crystal & space group & system & measured & theory & remark & result \\
\hline
ordered SnMoS2.5Se1.5 & Cm, #8 & 2D slab, 1 layer & - & HISS & - & calculated smallest direct gap 1.127 eV \\
BeGeN2 & I-42d & - & BeGeN2 (Pmc21): band gap = 4.9 eV (powder, diffuse reflectance) & DFT-HSE06 & - & calculated smallest direct gap 4.530 eV \\
CaAl2Se4 (100) surface & I422, #97 & 7.4 Å film & - & GW (G0W0 from r2SCAN) & - & calculated smallest direct gap 5.037 eV \\
HgPH3 & P2_1/m, #11 & 2D slab, 2 layers & - & DFT-HSE06 & - & calculated smallest direct gap 3.167 eV \\
BaAsF (001) surface & Cmcm, #63 & 6.5 Å film & - & r2SCAN+SOC & - & calculated smallest direct gap 0.193 eV \\
AlSCl & P3m1, #156 & 2D slab, 2 layers & - & rev-vdW-DF2 & - & calculated smallest direct gap 2.316 eV \\
Sr2PtH6 & Cmce, #64 & - & - & DFT-PBEsol & - & calculated smallest direct gap 1.020 eV \\
ZnSiSb2 (110) surface & I-42d, #122 & 12.8 Å film & - & DFT-PBEsol & doubtful: the gap is so narrow that the bands may be crossed or inverted & calculated smallest direct gap 0.622 eV \\
MgBiO3 & R-3 & - & - & DFT-HSE06 & - & calculated smallest direct gap 2.385 eV; hole mass (harmonic mean over directions) 1.577 m_e \\
ZnTe (zinc telluride) & P6_422, #181 & (11-20) surface, 9.2 Å film & bulk ZnTe (cubic, F-43m): band gap = 2.25 eV (300 K) & HISS & - & calculated smallest direct gap 1.601 eV \\
CaHfN2 (11-20) surface & R-3m, #166 & 11.4 Å film & - & WC & - & calculated smallest direct gap 0.658 eV \\
RbKSc2As2O & I4mm & (100) surface, 8.7 Å film & - & HSE12s & - & calculated smallest direct gap 0.507 eV \\